When ZrPt3S3Se5 (Pm) is calculated with PET-OMAD-S+D3(BJ) (machine-learned potential) (remark: doubtful: it relaxed to a cell whose proportions differ from the given one's by over 8%), the heat of formation is -0.65 eV atom⁻¹.
When NaFePb2O6 (R3) is calculated with DFT-PBEsol (remark: doubtful), the heat of formation is -1.18 eV atom⁻¹.
When lithium telluride (P63/mmc) is calculated with DFT-r2SCAN, the volume per atom is 23.1 Å³ per atom. Measurements on Li2Te (Fm-3m) find a volume of 22.93 Å³/atom (diffraction).
We ran DFT-PBEsol on CaAgI5Br (P1) and found that its volume per atom is 36.4 Å³ per atom.
When Ba2AgAuO4 (C2/m) is calculated with DFT-HSE06, the theoretical Eg (direct) is 2.298 eV.
We ran optPBE-vdW on Al2Tl2TeSe3 (P3m1) and found that its volume per atom is 26.2 Å³ per atom.
We ran DFT-r2SCAN on AlGaF6 (R-3) and found that its volume per atom is 11.1 Å³ per atom.
We ran DFT-PBEsol on HfNbTi2N2 (Pm) and found that its K0 is 218 GPa.
We ran PET-MAD-S 1.6 (machine-learned potential) on LaCu4Pd (F-43m) and found that its isotropic aggregate VP is 3.964 km s⁻¹, its transverse sound velocity vt of the polycrystalline aggregate is 1.976 km s⁻¹ and its ΘD (elastic) is 266.1 K.
When ZrCu2Sn (P63/mmc) is calculated with DFT-PBEsol (remark: without LO-TO splitting), the highest optical phonon frequency at Γ is 216 cm^-1.
We ran BLYP on Zn2Cd2SeS3 (P1) and found that its average electron effective mass is 0.10 m_0.
We ran DFT-HSE06 on NaMgSb (P4/nmm) and found that its theoretical bandgap energy is 1.59 eV.
When Ca6ZrSe8 (Fm-3m) ((001) biaxial strain, ε = -2.25%) is calculated with DFT-r2SCAN (remark: without LO-TO splitting), the highest optical phonon frequency at Γ is 276 cm^-1.
We ran DFT-r2SCAN on ThCr2Si2-type SrCo2Si2 and found that its ρ is 5.248 g cm⁻³, its mean NN distance is 2.432 angstrom, its a is 3.903 angstrom, its c lattice constant is 10.87 angstrom and its average distance from the Si site to its 4 nearest neighbors is 2.240 angstrom. In the lab, SrCo2Si2 (I4/mmm) shows a = 3.974 Å (powder X-ray diffraction).
When CaMg3Rh4N4 (I-42m) is calculated with DFT-r2SCAN, the volume per atom is 13.9 Å³ per atom.
We ran DFT-PBEsol on V3Cr (Fm-3m) (remark: without LO-TO splitting) and found that its highest optical phonon frequency at Γ is 299 cm^-1.
We ran r2SCAN+D3(BJ)+SOC on In2Ga2S3Se (R3m) and found that its mh* (harmonic average over directions) is 0.414 m_0.
When TaAu3 (Pmmn) is calculated with DFT-PBEsol, the minimum optical phonon frequency ω_min at the Γ point (imaginary modes negative) is 58.03 cm^-1.
We ran DFT-PBEsol on MgSnZn2Te4 (C2/m) (lattice parameters set to CdSnZn2Te4 values) (remark: without LO-TO splitting) and found that its highest optical phonon frequency at Γ is 205 cm^-1.
When Ti2TaSi2 (P4/mbm) is calculated with DFT-r2SCAN, the volume per atom is 15.2 Å³ per atom.
We ran DFT-HSE06 on CsMg4PAs2 (P4/mmm) (-1% biaxial strain in the (100) plane) and found that its volume per atom is 26.0 Å³ per atom.
When beta-arsenic telluride ((0001) biaxial strain, ε = -0.8%) is calculated with r2SCAN+rVV10, the total energy per atom referenced to zero strain is 1.117 meV per atom and the average in-plane normal stress (+ tensile, − compressive) is -0.777 GPa.
We ran DFT-PBEsol on Sr2CdSb2 (Cmc21) and found that its volume per atom is 32.6 Å³ per atom.
When Ti4Cd3 (P6/mmm) (lattice parameters set to Ti4In3 values) is calculated with DFT-r2SCAN, the mean NN distance is 2.692 angstrom and the average distance from the Cd site to its 12 nearest neighbors is 2.941 angstrom.
We ran DFT-r2SCAN on MnCu4In (F-43m) and found that its minimum optical phonon frequency ω_min at the Γ point (imaginary modes negative) is 88.11 cm^-1.
We ran DFT-PBEsol on La4Cu2AuGe (Pmm2) and found that its volume per atom is 25.0 Å³ per atom.
When ZrAgInSn (Pmmm) is calculated with vdW-DF-cx, the volume per atom is 20.5 Å³ per atom.
When Li2TaNbO6 (R3) is calculated with TPSS (remark: doubtful: it includes the strain energy of another functional's geometry), the mixing enthalpy with respect to R3c LiNbO3 and R3c LiTaO3 is 2.084 meV per atom.
When Na2LiGaI4 (I4/mmm) is calculated with DFT-HSE06, the a is 6.472 angstrom, the c lattice constant is 12.69 angstrom, the ρ is 3.937 g cm⁻³ and the mean NN distance is 3.099 angstrom.
We ran OFR2 on HfPb2 (P4/nmm) and found that its theoretical bandgap energy is 0.00 eV.
When Li2Cu (I4/mmm) is calculated with HSE12s, the minimum optical phonon frequency ω_min at the Γ point (imaginary modes negative) is 207.6 cm^-1.
When CoPdNi4 (P3m1) (-1.2% uniaxial strain along [11-20]) is calculated with DFT-r2SCAN, the volume per atom is 11.4 Å³ per atom.